{"compound": "CaSc2SiO6", "space_group": "Cc", "method": "DFT-r2SCAN", "mean electron effective mass [m_e]": 2.93}
{"compound": "CaAu2SiS4", "space_group": "I222", "method": "PET-MAD-S 1.6 (machine-learned potential)", "formation energy [eV/atom]": -0.91}
{"compound": "delafossite AgInO2", "space_group": "R-3m", "measured": "volume 14.63 Å³/atom (diffraction)", "method": "DFT-r2SCAN", "volume [Å³/atom]": 14.8}
{"compound": "CaEuFe4Si4", "space_group": "Cmmm", "system": "-3% biaxial strain in the (010) plane", "method": "DFT-HSE06", "calculated band gap [eV]": 0.00}
{"compound": "CuGe2O5", "space_group": "P-1", "method": "DFT-r2SCAN", "density [g/cm³]": 5.798, "mean distance to the nearest neighbour [Å]": 1.813, "lattice constant a [Å]": 5.135, "lattice constant b [Å]": 5.361, "lattice constant c [Å]": 6.993, "mean distance from the Cu site to its 8 nearest neighbours [Å]": 2.373}
{"compound": "Ga2TeSe", "space_group": "P63mc", "method": "PET-MAD-S 1.6+D3(BJ) (machine-learned potential)", "volume [Å³/atom]": 27.2}
{"compound": "ScTiTaO6", "space_group": "P-31c", "method": "DFT-r2SCAN", "lattice constant a [Å]": 5.112, "lattice constant c [Å]": 9.104, "density [g/cm³]": 5.959, "mean distance to the nearest neighbour [Å]": 1.988}
{"compound": "Hf4Co2NiPd", "space_group": "Pmm2", "method": "GAM", "remark": "doubtful: it includes the strain energy of another functional's geometry", "formation energy [eV/atom]": -0.21}